Computed values

crystal  space group  case  method  remark  result  observed
ceria (CeO2)  Fm-3m  +1.5% shear strain between [001] and [110]  r²SCANh  -  theoretical minimum direct energy gap 3.205 eV  unstrained CeO2 (fluorite, Fm-3m): smallest direct gap 3.37 eV (powder, diffuse reflectance)
monoclinic lanthanum orthoantimonate  C2/c  using the LaBiO4 cell parameters  DFT (LDA)  -  theoretical minimum direct energy gap 2.136 eV  -
tetragonal Be1 Ge2 Mg1 P4  I-4  using the MgBeSn2P4 cell parameters  HSEsol  -  theoretical minimum direct energy gap 1.722 eV  -
orthorhombic ordered Ga0.5Al0.5As  Pmc21  -  DFT-r2SCAN  -  theoretical minimum direct energy gap 1.486 eV  -
rhombohedral Cd1 Hg3 S5 Zn1  R3m  pressure: 0.5 GPa  DFT-HSE06  -  theoretical minimum direct energy gap 0.933 eV  -
tetragonal As2 Au1 In3 Te2  P-4m2  pressure: 6 GPa  DFT-HSE06  -  theoretical minimum direct energy gap 0.237 eV  -
rhombohedral C2 Si1 Ti1  R3m  -  rSCAN  -  theoretical minimum direct energy gap 1.643 eV  -
Rb2TiCl4Br2  I4/m  on the lattice of Rb2ZrCl4Br2  DD-RSH-CAM  -  theoretical minimum direct energy gap 5.525 eV  -
tetragonal Cd2 Ga1 Li1 S4  I-42m  +3% (001) biaxial strain  HSE03  -  theoretical minimum direct energy gap 2.783 eV; strain-induced change in total energy 5.856 meV/atom; half-trace of the in-plane stress tensor (compression negative) 1.338 GPa  -
Sc2TeSeH2  P-6m2  -  DFT-HSE06  -  theoretical minimum direct energy gap 1.365 eV  -
trigonal stannous selenide  P3m1  +1.2% (0001) biaxial strain  DFT-HSE06  doubtful  theoretical minimum direct energy gap 1.600 eV  unstrained SnSe (orthorhombic layered, Pnma): smallest direct gap 1.06 eV (single crystal, 300 K, spectroscopic ellipsometry)
SrCa2NAs  P4/mmm  -  DD-r²SCANH  -  theoretical minimum direct energy gap 1.329 eV  -